Mo$_2$S$_2$SeTe in Cm, no. 8 was studied in PBE+D3(BJ) (remark: doubtful), where its m$_e$* equals 0.57 m₀.
A Sn-on-Ga substitution (Sn$_{Ga}$) in Cu$_2$GaAlO$_4$ in P$\bar{3}$m1, no. 164 (site fraction 1/4) was studied in PBEsol, where its lattice parameter a equals 2.953 Å, its cell length c equals 11.50 Å, its mean dopant–neighbour distance over the 6 closest atoms equals 2.081 Å and its lattice volume change on a per-atom basis equals 4.082 %.
Within rev-vdW-DF2, a sheet of InSbSeTe$_2$ in R3m, no. 160 (1 monolayer) is found to have a theoretical bandgap energy of 0.51 eV.
Within PBEsol, AlB2-type YSi$_2$ is found to have a lattice parameter a of 4.075 Å, a cell length c of 3.885 Å, a crystallographic density D$_x$ of 4.312 g/cm^3, a nearest-neighbor distance averaged over all atoms of 2.585 Å and a minimum nearest-neighbour distance of 2.353 Å. Experiment gives it a = 3.85, c = 4.14 Å (diffraction) and a density of 4.265 g/cm³ (hexagonal, X-ray).
Within AM05, a Na-on-Zr substitution (Na$_{Zr}$) in ZrV$_2$ in I4$_1$/amd, no. 141 (biaxial ε$_∥$ = +2.4% on (001), doping level 1/8) (remark: doubtful: it includes the strain energy of another functional's geometry) is found to have a substitutional energy of 3.09 eV.
A sheet of β-ZrNCl (thickness of 2 layers) was studied in r2SCAN, where its conduction band minimum below the vacuum level equals 4.75 eV.
ordered Na$_2$Se$_{0.5}$S$_{0.5}$ in P4/mmm, no. 123 was studied in PBEsol, where its ε(0) equals 7.0.
Sc3Al2N5 in C2/m was studied in PBEsol, where its m$_h$* (harmonic average over directions) equals 0.419 m₀.
Within HSE06, Cd substituting for Bi in a sheet of GeBi2Te4 (under +1% of biaxial strain in its plane, 1 in 8) (remark: doubtful) is found to have a total spin magnetic moment of the cell of 0.498 μ_B and a largest local magnetic moment (spin contribution) of 0.043 μ_B.
A neutral missing Ti atom (v$_{Ti}$) in TiSi in Cmmm, no. 65 (Ti-rich limit, 32-atom supercell) was studied in r2SCAN, where its formation energy equals 1.63 eV.
A N-on-O substitution (N$_{O}$) (next to 4 Ge) in ordered Sn$_{0.5}$Ge$_{0.5}$O in P4/nmm, no. 129 (site fraction 1/16) was studied in rVV10, where its lattice parameter a equals 3.756 Å, its cell length c equals 9.446 Å, its mean dopant–neighbour distance over the 4 closest atoms equals 2.053 Å and its lattice volume change on a per-atom basis equals -0.989 %.
The (100) surface of HInO2 in Pmn21 (6.6 Å film) was studied in PBEsol, where its ionization energy equals 6.76 eV.